DFT results

Calculations on MnP-type nickel germanide with PBEsol yield a formation energy of -0.37 eV/atom.

With rev-vdW-DF2, we obtain for WSnTe₄ (P3m1, no. 156) (at a pressure of 1.5 GPa) a lattice constant a of 3.689 Å, a lattice constant c of 13.90 Å, a density of 8.241 g/cm³, a mean distance to the nearest neighbour of 2.880 Å, a shortest distance from Sn to its first shell of neighbours of 2.994 Å and a longest distance from Sn to its first shell of neighbours of 3.002 Å.

Measurements on unstrained LuB2 (P6/mmm) find a volume of 11.26 Å³/atom (diffraction). With PBEsol, we obtain for AlB2-type LuB2 (P6/mmm) (-0.5% biaxial strain in the (0001) plane) a volume of 10.8 Å³/atom.

With PBE, we obtain for BaHfGe₂Cl (Cc, no. 9) (uniaxially strained by +2.4% along [100]) a volume of 28.0 Å³/atom.